Within r2SCAN meta-GGA, ThAgPO (space group P4/nmm) is found to have a net spin moment of 0.00 μ_B/atom. Within HSE06 hybrid DFT, Sm3BiO7 (space group Amm2, orthorhombic) (remark: 4f levels left out) is found to have a theoretical min. direct gap of 3.09 eV. LiAlTe2 (space group Pmc21, orthorhombic) was studied in r²SCAN+D4, where its ρ_calc equals 4.05 g cm⁻³. Within r²SCAN, of the electrons alone, Na2ZrBr6 (space group P-31m, trigonal) is found to have a linear birefringence of 0.020 and a refractive index n of 1.818. KAuBr2 (space group I4/mcm, tetragonal) was studied in r²SCAN+rVV10 with independent particles and HSE06's gap, where its electronic contribution to the relative permittivity at the independent-particle level equals 3.95, its Vd equals 17.1, its variation of the optical absorption onset with polarisation equals 0.00 eV and its absorption coefficient at 589 nm equals 0.00 per μm. LiSrSb (space group Pnma, orthorhombic) was studied in r2SCAN meta-GGA (remark: without LO-TO splitting), where its highest Γ-point phonon frequency equals 332 cm^-1. Li2MgCd2Ga (space group Pmma, orthorhombic) was studied in DFT (PBEsol), where its ρ_calc equals 5.16 g cm⁻³ and its density of states at the Fermi energy equals 0.32 per eV per atom. Within r²SCAN+rVV10, Zn2PF (space group P21, monoclinic) is found to have a dn_avg/dP of -2.02 10⁻³ per GPa, a max. stress optical coefficient (SOC) of 30.9 per TPa, a largest longitudinal-mode acousto-optic figure of merit of 14.43 10⁻¹⁵ s³/kg and a highest value of the Brillouin figure n⁷p²/(ρv) of 247.7 10⁻⁹ m² s/kg. defect chalcopyrite HgGa2Se4 was studied in r2SCAN meta-GGA, where its ε_elec from r2SCAN equals 7.61. Within r²SCAN+rVV10, HfGeTe4 (space group P-3m1, trigonal) is found to have a volume of 30.0 Å³/atom. As measured, HfGeTe4 (Cmc21) has a volume of 29.03 Å³/atom (290 K, diffraction). ThBiAs (space group I4/mmm) was studied in r²SCAN+rVV10, where its ρ_calc equals 10.22 g cm⁻³, its decomposition energy ΔEd (compound minus competing phases) equals 52 meV per atom, its atomization energy per atom equals 5.02 eV per atom and its density of states at the Fermi energy equals 0.19 per eV per atom. Within r²SCAN, of the electrons alone, at long wavelengths, RbHgF3 (space group I4/mcm, tetragonal) is found to have a refractive index n of 1.666 and a linear birefringence of 0.018.